When monoclinic AgAuO₂Sr in C2/c, No. 15 is calculated with PBE0, the calculated minimum direct band gap is 3.412 eV. When tetragonal GeO₈SiTi₂ in I-4m2, No. 119 is calculated with HSE06 hybrid DFT, the CBM effective mass is 3.04 mₑ. When cubic Hf₃Pd in Pm-3n, No. 223 is calculated with PET-OMat-S (machine-learned potential), the shear modulus (VRH average) is 29.08 GPa, the Hill-averaged Young's modulus is 80.67 GPa, the c11 is 195.2 GPa, the c12 is 80.63 GPa, the c44 is 17.80 GPa and the Poisson's ratio νH in the Hill approximation is 0.387. We ran r2SCAN+D3(BJ) on C3H5ClN2S in P21/c and found that its average volume per atom is 12 A^3/atom. We ran r2SCAN meta-GGA on tetragonal AlCuTi₄ in P4/mmm, No. 123 (-0.75% equibiaxial strain in (110)) and found that its calculated VBM–CBM gap is 0.0 eV. We ran r2SCAN+rVV10 on monoclinic C₅FeO₅ in C2/c, No. 15 (P = 3 GPa) and found that its calculated minimum direct band gap is 3.734 eV. When cubic Ba₂O₇Ru₂ in Fd-3m, No. 227 is calculated with MS0 (remark: doubtful: it includes the strain energy of another functional's geometry), the E_f is -1.7 eV atom⁻¹. When tetragonal Cr₂Cu₅Ni in I4/mmm, No. 139 (keeping the Cr₂Co₅Ni lattice) is calculated with HSE06 hybrid DFT, the calculated VBM–CBM gap is 0.0 eV. We ran HSE06+D3(BJ) on monoclinic C₂₀H₁₂Br₂N₄O₄ in Cc, No. 9 and found that its calculated minimum direct band gap is 2.295 eV. We ran r2SCAN meta-GGA on monoclinic dicesium uranyl tetrachloride in C2/m, No. 12 (+3% equibiaxial strain in (010)) (remark: without LO-TO splitting) and found that its maximum zone-center phonon frequency (no LO-TO splitting) is 906 cm^-1. Experiment gives unstrained Cs2UO2Cl4 (C2/m) a highest zone-centre phonon of 922 cm⁻¹ (infrared spectroscopy). We ran PBEsol+SOC on tetragonal F₄Gd₃S₂ in I4/mmm, No. 139 and found that its net spin moment is 2.2 μB per atom. When monoclinic Ag₂CuNbS₃Te in Cm, No. 8 (ordering with Cm symmetry, 50% of pairs unlike) is calculated with HSE06 hybrid DFT, the E_f is -0.6 eV atom⁻¹. When orthorhombic FeMnPt₂ in Pmmm, No. 47 is calculated with GGA-PBEsol (remark: not the ground state), the average volume per atom is 14 A^3/atom. We ran HSE12s on tetragonal AsFePd in P4/nmm, No. 129 (keeping the FePdP lattice) and found that its average DOS within approximately ±0.2 eV of the Fermi level is 0.398 states/eV per atom, its electron spin polarization in an energy window around EF is -0.52 % and its maximum local spin moment is 2.664 μ_B. We ran GGA-PBEsol on hexagonal Al₃Pd₂Sc in P6/mmm, No. 191 and found that its average DOS within approximately ±0.2 eV of the Fermi level is 0.431 states/eV per atom, its shear modulus (VRH average) is 71.42 GPa, its Hill-averaged Young's modulus is 180.5 GPa, its c11 is 202.8 GPa, its c12 is 74.49 GPa and its c13 is 79.93 GPa. We ran r2SCAN meta-GGA on orthorhombic AlB₂Fe₂ in Cmmm, No. 65 (under +3.6% shear between [100] and [001]) and found that its average DOS within approximately ±0.2 eV of the Fermi level is 0.142 states/eV per atom, its electron spin polarization in an energy window around EF is 64.20 % and its maximum local spin moment is 1.602 μ_B. As measured, unstrained AlB2Fe2 (orthorhombic AlB2Fe2 type, Cmmm) has an ordered moment of 1.4 μB (for Fe, neutron powder diffraction). When Zr2Sn2S5Se3 in P3m1 is calculated with rev-vdW-DF2, the average volume per atom is 24 A^3/atom. We ran GGA-PBEsol on monoclinic As₂HgP₂Zn in C2, No. 5 (ordering with C2 symmetry, 50% of pairs unlike) and found that its volumetric mass density is 6.212 g/cm³, its mean distance to the closest neighbouring atom is 2.373 Å, its lattice constant a is 9.032 Å, its lattice parameter b is 7.325 Å, its c-axis lattice parameter is 8.910 Å and its angle β between the conventional lattice vectors a and c is 119.9 deg. When triclinic AlFTe in P-1, No. 2 is calculated with HSE06+D3(BJ), the calculated VBM–CBM gap is 2.7 eV. When GeN in Pnnm is calculated with HSE03, the average volume per atom is 15 A^3/atom. When CsCl-type cobalt monosilicide in Pm-3m, No. 221 (+1% [111] uniaxial strain) is calculated with OFR2, the average volume per atom is 10 A^3/atom. We ran MACE-MPA-0 (machine-learned potential) on Ca2ScAgS4 in P2/m and found that its lowest optical phonon frequency at Γ (imaginary shown as negative) is 43.98 cm^-1. We ran r2SCAN meta-GGA on trigonal CdMgSe₂ in P3m1, No. 156 (under +3.6% shear between [11-20] and [1-100]) and found that its energy relative to the unstrained structure is 1.720 meV atom⁻¹ and its shear stress is 0.554 GPa. We ran r2SCAN meta-GGA on rhombohedral FeHfLiO₆Sn in R3, No. 146 (keeping the LiFeHfTiO₆ lattice) and found that its calculated VBM–CBM gap is 1.7 eV.